First-principles data

compound & symmetry & system & functional & result & observed \\
\hline
trigonal K$_{4}$SbTaO$_{6}$ & P3 & - & DFT (r2SCAN) & electron effective mass 1.32 m0 & - \\
trigonal V$_{2}$Mg$_{4}$O$_{9}$ & P$\bar{3}$c1 & - & DFT (PBE) & mass per unit volume 3.713 g cm⁻³; average nearest-neighbor distance 1.894 Å; lattice constant a 5.080 Å; lattice parameter c 13.73 Å; mean bond length between the V site and its 6 nearest neighbours 1.911 Å & - \\
trigonal CoPtMo$_{2}$ & P3m1 & - & MACE-MPA-0 (machine-learned potential) & cell volume per atom 14.4 Å^3/atom & - \\
orthorhombic Al$_{4}$GaAs$_{5}$ & Imm2 & - & GFN1-xTB (tight binding) & cell volume per atom 22.1 Å^3/atom & - \\
monoclinic PbHgMo$_{4}$ & C2/m & - & DFT (PBEsol) & density of states at the Fermi level 0.685 states/eV per atom & - \\
Y2ScInN4 & R3m & - & DFT (PBEsol) & orientationally averaged effective hole mass (harmonic average) 0.421 m0; Hill shear modulus 108.2 GPa; aggregate Young's modulus Y (VRH) 270.6 GPa; C$_{11}$ 343.9 GPa; C$_{12}$ 107.7 GPa & - \\
trigonal Cd$_{3}$HgS$_{3}$Se & P3m1 & - & PET-OMat-S (machine-learned potential) & minimum optical phonon frequency ω$_{min}$ at the Γ point (imaginary modes negative) 26.16 cm⁻¹ & - \\
tetragonal BiBa$_{4}$AsSb$_{2}$O$_{12}$ & I4/mmm & uniaxial strain ε = +2% along [001] & PBEsol+D3 & theoretical bandgap energy 0.00 eV & - \\
MnFe2PdNi8 & P4mm & +0.75% uniaxial strain along [001] & DFT (PBE) & lattice constant a 3.596 Å; lattice parameter c 10.81 Å; mass per unit volume 8.818 g cm⁻³; average nearest-neighbor distance 2.516 Å; shortest Pd–neighbor distance in the first coordination shell 2.543 Å; largest Pd–ligand distance in the first coordination shell 2.603 Å & - \\
orthorhombic Ni$_{3}$Ru$_{5}$ & Pmm2 & (001) plane strained biaxially by -2.4% & DFT (PBEsol) & average DOS within approximately ±0.2 eV of the Fermi level 1.155 states/eV per atom; energy difference ΔE with respect to the unstrained lattice 24.71 meV atom⁻¹; average in-plane stress (tensile positive) -13.67 GPa & - \\
α-GeSe & Pnma & - & r2SCAN+rVV10 & bulk modulus K 28 GPa & bulk modulus = 37.9 GPa \\
arsenolite (As$_{2}$O$_{3}$) & - & - & r2SCAN+D3(BJ) & minimum optical phonon frequency ω$_{min}$ at the Γ point (imaginary modes negative) 83.03 cm⁻¹ & - \\
TaVMo2P4 & Pmm2 & - & DFT (PBEsol) & average DOS within approximately ±0.2 eV of the Fermi level 0.437 states/eV per atom & - \\
tetragonal Al$_{2}$SrTe$_{4}$ & I422 & - & GW (G0W0 from PBE) & theoretical bandgap energy 2.15 eV & - \\
2H-ZnS & - & uniaxial strain ε = +0.75% along [0001] & PET-OMat-S+D3(BJ) (machine-learned potential) & cell volume per atom 19.5 Å^3/atom & unstrained ZnS (P63mc): volume = 19.81 Å³/atom (diffraction) \\
tetragonal Cu$_{2}$Ir & I4/mmm & - & DFT (PBE) & mass per unit volume 13.61 g cm⁻³; average nearest-neighbor distance 2.601 Å; lattice constant a 2.654 Å; lattice parameter c 11.07 Å; mean bond length between the Ir site and its 12 nearest neighbours 2.658 Å & - \\
orthorhombic VZrSi$_{2}$ & Pmc2$_{1}$ & - & PET-OMAD-S (machine-learned potential) & Hill shear modulus 92.45 GPa; aggregate Young's modulus Y (VRH) 230.6 GPa & - \\
rhombohedral LiAsF$_{6}$ & R$\bar{3}$ & - & CHGNet 0.3.0+D3(BJ) (machine-learned potential) & cell volume per atom 11.6 Å^3/atom & - \\
Pb2SnTiO6 & P4mm & +2% biaxial strain in the (001) plane & DFT (r2SCAN) & cell volume per atom 13.5 Å^3/atom & - \\
cubic perovskite TiPbO$_{3}$ & - & starting symmetry: Pmmm & vdW-DF-C09 & cell volume per atom 12.2 Å^3/atom & TiPbO3 (P4mm): volume = 12.67 Å³/atom (158 K, diffraction) \\
InGaS2 & P-6m2 & - & DFT (LDA) & electron effective mass 0.14 m0 & - \\
monoclinic ZrHfSrBaO$_{6}$ & P2/m & at 4 GPa & HSE06@PBE & theoretical smallest direct gap 5.401 eV & - \\
cubic perovskite ZrBaO$_{3}$ & - & (001) biaxial strain, ε$_{∥}$ = +1.5%, ε$_{⊥}$ = 0 & DFT (LDA) & minimum optical phonon frequency ω$_{min}$ at the Γ point (imaginary modes negative) 85.20 cm⁻¹; one-third of the trace of the high-frequency dielectric tensor 4.930 & unstrained ZrBaO3 (Pm-3m): electronic permittivity = 4 \\
AlN & F-43m & at 3 GPa & vdW-DF-C09 & enthalpy relative to the wurtzite phase 19.81 meV atom⁻¹ & - \\